Computed values

DFT-PBE gives LaLuO₃ in C2/m (+1.5% uniaxial deformation along [010]) a unit-cell parameter a of 13.33 angstrom, a b lattice parameter of 3.898 angstrom, a cell length c of 6.387 angstrom, a ρ_calc of 8.054 g cm⁻³, a mean nearest-neighbor separation of 2.250 angstrom and a d_min(Lu–first shell) of 2.108 angstrom. DFT-PBE gives MoTaAs₃ in C2/m a unit-cell parameter a of 13.49 angstrom, a b lattice parameter of 3.340 angstrom, a cell length c of 9.773 angstrom, a ρ_calc of 9.093 g cm⁻³, a mean nearest-neighbor separation of 2.562 angstrom and a conventional-cell β of 123.7 degrees. DFT-PBE predicts that BaAl2ZrO6 in R32 (at 6 GPa) has a unit-cell parameter a of 5.347 angstrom, a cell length c of 13.12 angstrom, a ρ_calc of 5.806 g cm⁻³, a mean nearest-neighbor separation of 1.996 angstrom, a d_min(Zr–first shell) of 2.072 angstrom and a maximum first-shell Zr–neighbour separation r_max of 2.072 angstrom. PBE+U predicts that K₂Na₄MnO₅ in Cmcm has a unit-cell parameter a of 10.42 angstrom, a b lattice parameter of 6.143 angstrom and a cell length c of 11.19 angstrom. DFT (LDA) predicts that Hg7SeSTe5 in Cm (+0.75% biaxial strain in the (001) plane) has a unit-cell parameter a of 19.48 angstrom, a b lattice parameter of 4.509 angstrom, a cell length c of 10.88 angstrom, a ρ_calc of 8.073 g cm⁻³, a mean nearest-neighbor separation of 2.691 angstrom and a d_min(Te–first shell) of 2.770 angstrom. PBE+D3(BJ) predicts that MoWP₂I₂ in P6̄m2 (3 GPa) has a unit-cell parameter a of 3.317 angstrom, a cell length c of 12.08 angstrom, a ρ_calc of 8.588 g cm⁻³, a mean nearest-neighbor separation of 2.602 angstrom, a d_min(W–first shell) of 2.433 angstrom and a maximum first-shell W–neighbour separation r_max of 2.433 angstrom. DFT-PBEsol gives Nb₂VN₃ in P3̄m1 (1.5 GPa) a unit-cell parameter a of 3.021 angstrom, a cell length c of 7.431 angstrom, a ρ_calc of 7.881 g cm⁻³, a mean nearest-neighbor separation of 2.123 angstrom, a d_min(V–first shell) of 2.071 angstrom and a maximum first-shell V–neighbour separation r_max of 2.071 angstrom. DFT-PBEsol gives CoPdNi₂ in Pmm2 (+2.4% isotropic strain within the (010) plane) a unit-cell parameter a of 2.622 angstrom, a b lattice parameter of 4.014 angstrom, a cell length c of 4.535 angstrom, a ρ_calc of 9.834 g cm⁻³, a mean nearest-neighbor separation of 2.480 angstrom and a d_min(Ni–first shell) of 2.449 angstrom. PBE+U predicts that EuNi₂Au₄ in C2/c has a unit-cell parameter a of 7.814 angstrom, a b lattice parameter of 7.740 angstrom, a cell length c of 8.603 angstrom and a conventional-cell β of 103.3 degrees. When NiPS3 (C2/m) is measured, a = 5.811, b = 10.089, c = 6.628 Å (monoclinic layered, on the paper's own axes). r2SCAN+rVV10 gives NiPS₃ in C2/m a unit-cell parameter a of 5.799 angstrom, a b lattice parameter of 10.04 angstrom, a cell length c of 6.622 angstrom, a ρ_calc of 3.346 g cm⁻³, a mean nearest-neighbor separation of 2.112 angstrom and a conventional-cell β of 107.0 degrees. DFT-PBEsol gives TiMnO₄ in Pmn2₁ (remark: not the ground state) a unit-cell parameter a of 2.901 angstrom, a b lattice parameter of 9.182 angstrom, a cell length c of 4.748 angstrom, a ρ_calc of 4.380 g cm⁻³ and a mean nearest-neighbor separation of 1.905 angstrom. DFT-r2SCAN predicts that WMoO6 in Cmmm has a unit-cell parameter a of 7.393 angstrom, a b lattice parameter of 12.81 angstrom, a cell length c of 7.602 angstrom, a ρ_calc of 5.201 g cm⁻³ and a mean nearest-neighbor separation of 1.900 angstrom. DFT-PBE gives InGa₃B₄O₁₂ in R32 (-1.6% isotropic strain within the (0001) plane) a unit-cell parameter a of 9.369 angstrom, a cell length c of 7.567 angstrom, a ρ_calc of 4.843 g cm⁻³, a mean nearest-neighbor separation of 1.506 angstrom, a d_min(O–first shell) of 1.361 angstrom and a maximum first-shell O–neighbour separation r_max of 1.383 angstrom. DFT-PBEsol gives Y₂GeSiO₇ in Cm a unit-cell parameter a of 6.912 angstrom, a b lattice parameter of 9.042 angstrom, a cell length c of 4.846 angstrom, a ρ_calc of 4.377 g cm⁻³, a mean nearest-neighbor separation of 1.783 angstrom and a conventional-cell β of 101.9 degrees. rev-vdW-DF2 predicts that WMoSeSTe₂ in P3m1 has a unit-cell parameter a of 3.383 angstrom, a cell length c of 13.31 angstrom, a ρ_calc of 8.130 g cm⁻³ and a mean nearest-neighbor separation of 2.573 angstrom. As measured, unstrained NdMn2Si2 (I4/mmm) has a = 3.996, c = 10.478 Å (diffraction). DFT-PBEsol predicts that NdMn₂Si₂ in I4/mmm (+1% uniaxial deformation along [001]) has a unit-cell parameter a of 3.862 angstrom, a cell length c of 10.56 angstrom, a ρ_calc of 6.545 g cm⁻³, a mean nearest-neighbor separation of 2.483 angstrom, a d_min(Mn–first shell) of 2.347 angstrom and a maximum first-shell Mn–neighbour separation r_max of 2.347 angstrom. As measured, unstrained KZn2BO3Cl2 (R32) has a = 4.962, c = 26.386 Å (293 K, X-ray diffraction). DFT-PBEsol predicts that KZn₂BO₃Cl₂ in R32 (-1.6% isotropic strain within the (0001) plane) has a unit-cell parameter a of 4.875 angstrom, a cell length c of 26.40 angstrom, a ρ_calc of 2.746 g cm⁻³, a mean nearest-neighbor separation of 1.884 angstrom, a d_min(O–first shell) of 1.372 angstrom and a maximum first-shell O–neighbour separation r_max of 1.372 angstrom. DFT-PBE gives MgHg2PbO4 in Pmmm (at 3 GPa) a unit-cell parameter a of 3.308 angstrom, a b lattice parameter of 4.931 angstrom, a cell length c of 6.939 angstrom, a ρ_calc of 10.22 g cm⁻³, a mean nearest-neighbor separation of 2.311 angstrom and an average of the 6 shortest interatomic distances from the Pb site of 2.579 angstrom. DFT-PBE gives MnFe₄B₂P in I4/mcm a unit-cell parameter a of 5.468 angstrom and a cell length c of 10.29 angstrom. DFT-PBE predicts that Ag₃Cu₃Sn₂ in Pm has a unit-cell parameter a of 5.085 angstrom, a b lattice parameter of 4.616 angstrom, a cell length c of 5.827 angstrom, a ρ_calc of 9.128 g cm⁻³, a mean nearest-neighbor separation of 2.789 angstrom and a conventional-cell β of 91.15 degrees. Experiment gives TiO (monoclinic vacancy-ordered TiO, C2/m) a = 5.862, b = 4.143, c = 9.342 Å (A12/m1 setting, X-ray powder diffraction, on the paper's own axes). Experiment gives unstrained TiO (α, monoclinic, C2/m) a density of 4.93 g/cm³ (theoretical density). DFT-PBE predicts that monoclinic TiO (-3% isotropic strain within the (001) plane) has a unit-cell parameter a of 9.052 angstrom, a b lattice parameter of 4.043 angstrom, a cell length c of 5.979 angstrom, a ρ_calc of 5.072 g cm⁻³, a mean nearest-neighbor separation of 2.018 angstrom and a d_min(O–first shell) of 2.002 angstrom. DFT-PBE gives W3MoN4 in Pmm2 (+1.6% biaxial strain in the (100) plane) a unit-cell parameter a of 2.844 angstrom, a b lattice parameter of 5.886 angstrom, a cell length c of 5.054 angstrom, a ρ_calc of 13.81 g cm⁻³, a mean nearest-neighbor separation of 2.189 angstrom and a d_min(W–first shell) of 2.156 angstrom. DFT-PBE gives Hf4ZrCN4 in R3m (+2.4% uniaxial strain along [1-100]) a unit-cell parameter a of 3.290 angstrom, a cell length c of 39.28 angstrom, a ρ_calc of 11.99 g cm⁻³, a mean nearest-neighbor separation of 2.267 angstrom, a d_min(Zr–first shell) of 2.306 angstrom and a maximum first-shell Zr–neighbour separation r_max of 2.388 angstrom. In the lab, unstrained ZnSe (wurtzite, P63mc) shows a = 3.996 Å (298 K) and a density of 5.26 g/cm³ (300 K). DFT-PBEsol predicts that wurtzite ZnSe in P6₃mc (+1.5% isotropic strain within the (0001) plane) has a unit-cell parameter a of 4.039 angstrom, a cell length c of 6.481 angstrom, a ρ_calc of 5.235 g cm⁻³, a mean nearest-neighbor separation of 2.451 angstrom, a d_min(Zn–first shell) of 2.451 angstrom and a maximum first-shell Zn–neighbour separation r_max of 2.462 angstrom.